Calculations on cubic PdIn₃ (space group No. 221) (in the PdCd₃ lattice) with PET-OMat-S (machine-learned potential) yield a G_Hill of 12.02 GPa, a Young's modulus (Voigt–Reuss–Hill average) of 34.79 GPa, an elastic modulus C11 of 141.2 GPa, an elastic modulus C12 of 94.51 GPa, an elastic modulus C44 of 7.45 GPa and a ν_H of 0.447.
With PET-MAD-S 1.6 (machine-learned potential), we obtain for wurtzite gallium nitride a G_Hill of 109.6 GPa, a Young's modulus (Voigt–Reuss–Hill average) of 275.4 GPa, an elastic modulus C11 of 348.8 GPa, an elastic modulus C12 of 126.9 GPa, an elastic modulus C13 of 91.42 GPa and an elastic modulus C33 of 381.0 GPa. When GaN (P63mc) is measured, the shear modulus is 118 GPa, the Young's modulus is 323 GPa (single crystal, 298 K), the C11 is 390 GPa (wurtzite), the C12 is 145 GPa (wurtzite, single crystal, bulk), the C13 is 106 GPa (single crystal, 300 K) and the C33 is 398 GPa (wurtzite).
Calculations on monoclinic Sn₂Ge₃SiN₈ (space group No. 12) with MACE-MPA-0 (machine-learned potential) yield a G_Hill of 120.9 GPa and a Young's modulus (Voigt–Reuss–Hill average) of 299.6 GPa.
With MACE-MPA-0 (machine-learned potential), we obtain for hexagonal PbBe₃O₄ (space group No. 190) a G_Hill of 61.86 GPa, a Young's modulus (Voigt–Reuss–Hill average) of 160.2 GPa, an elastic modulus C11 of 248.6 GPa, an elastic modulus C12 of 114.6 GPa, an elastic modulus C13 of 51.40 GPa and an elastic modulus C33 of 246.1 GPa.
With PET-OMat-S (machine-learned potential), we obtain for cubic In₄SbAs₃ (space group No. 215) a G_Hill of 23.02 GPa, a Young's modulus (Voigt–Reuss–Hill average) of 59.03 GPa, an elastic modulus C11 of 65.10 GPa, an elastic modulus C12 of 35.13 GPa, an elastic modulus C44 of 30.70 GPa and a ν_H of 0.282.
With DFT-PBE, we obtain for hexagonal lanthanum oxide a G_Hill of 36.79 GPa, a Young's modulus (Voigt–Reuss–Hill average) of 99.66 GPa, an elastic modulus C11 of 197.3 GPa, an elastic modulus C12 of 118.5 GPa and an elastic modulus C13 of 77.96 GPa.
Calculations on trigonal AlB₂N₂P (space group No. 156) with DFT-PBEsol yield a G_Hill of 135.4 GPa, a Young's modulus (Voigt–Reuss–Hill average) of 335.2 GPa, an elastic modulus C11 of 386.6 GPa, an elastic modulus C12 of 154.1 GPa and an elastic modulus C13 of 78.15 GPa.
Calculations on orthorhombic BaSrZr₂O₆ (space group No. 38) with rigid-ion Morse (force field) (remark: doubtful) yield a G_Hill of 101.7 GPa, a Young's modulus (Voigt–Reuss–Hill average) of 256.9 GPa, an elastic modulus C11 of 387.0 GPa, an elastic modulus C12 of 78.61 GPa, an elastic modulus C13 of 77.21 GPa and an elastic modulus C33 of 387.9 GPa.
With DFT-PBE, we obtain for monoclinic SnSi₇ (space group No. 6) a G_Hill of 52.54 GPa and a Young's modulus (Voigt–Reuss–Hill average) of 128.7 GPa.
With PET-OMat-S (machine-learned potential), we obtain for trigonal BaSrIn₄P₄ (space group No. 164) a G_Hill of 32.63 GPa, a Young's modulus (Voigt–Reuss–Hill average) of 79.94 GPa, an elastic modulus C11 of 90.14 GPa, an elastic modulus C12 of 26.06 GPa, an elastic modulus C13 of 27.45 GPa and an elastic modulus C33 of 93.89 GPa.
With DFT (LDA), we obtain for cubic ScCd₃C (space group No. 221) (in the ScAg₃C lattice) a G_Hill of 44.10 GPa, a Young's modulus (Voigt–Reuss–Hill average) of 122.6 GPa, an elastic modulus C12 of 139.9 GPa and an elastic modulus C44 of 32.35 GPa.
With DFT-PBE, we obtain for cubic lead telluride (PbTe) (space group No. 225) (under an applied pressure of 4 GPa) a G_Hill of 29.34 GPa, a Young's modulus (Voigt–Reuss–Hill average) of 74.95 GPa, an elastic modulus C11 of 153.5 GPa, an elastic modulus C12 of 7.38 GPa, an elastic modulus C44 of 14.19 GPa and a ν_H of 0.277. When PbTe (Fm-3m) at ambient pressure is measured, the Young's modulus is 58 GPa. When PbTe (altaite, Fm-3m) at ambient pressure is measured, the C44 is 13.43 GPa (298 K). When PbTe (cubic, Fm-3m) at ambient pressure is measured, the shear modulus is 22 GPa (polycrystal, 293 K, isotropic average from single-crystal data) and the Poisson's ratio is 0.27 (293 K, polycrystal average from single-crystal data). When PbTe (Fm-3m) at ambient pressure is measured, the C11 is 105.3 GPa (single crystal, 300 K) and the C12 is 7 GPa (single crystal, 300 K).
With PET-OMAD-S (machine-learned potential), we obtain for hexagonal TaHfC₂ (space group No. 187) a G_Hill of 155.9 GPa, a Young's modulus (Voigt–Reuss–Hill average) of 390.8 GPa, an elastic modulus C11 of 482.5 GPa, an elastic modulus C12 of 139.2 GPa, an elastic modulus C13 of 181.2 GPa and an elastic modulus C33 of 411.9 GPa. In the lab, TaHfC2 (alloy, Fm-3m) shows a Young's modulus of 549 GPa (95.7% dense).
With SevenNet-l3i5 (machine-learned potential), we obtain for tetragonal Ga₂AlP₃ (space group No. 119) a G_Hill of 40.06 GPa, a Young's modulus (Voigt–Reuss–Hill average) of 102.6 GPa, an elastic modulus C11 of 139.9 GPa, an elastic modulus C12 of 33.14 GPa, an elastic modulus C13 of 60.79 GPa and an elastic modulus C33 of 113.2 GPa.
With SevenNet-l3i5 (machine-learned potential), we obtain for rhombohedral Mg₅STe₄ (space group No. 160) a G_Hill of 13.23 GPa, a Young's modulus (Voigt–Reuss–Hill average) of 35.05 GPa, an elastic modulus C11 of 56.59 GPa, an elastic modulus C12 of 26.26 GPa, an elastic modulus C13 of 19.99 GPa and an elastic modulus C33 of 54.18 GPa.
Calculations on phenacite-type germanium nitride with PET-OMAD-S (machine-learned potential) yield a G_Hill of 78.66 GPa, a Young's modulus (Voigt–Reuss–Hill average) of 206.5 GPa, an elastic modulus C11 of 292.7 GPa, an elastic modulus C12 of 152.7 GPa, an elastic modulus C13 of 92.65 GPa and an elastic modulus C33 of 396.0 GPa. Measurements on Ge3N4 (Fd-3m) find a shear modulus of 188 GPa (laser ultrasonics).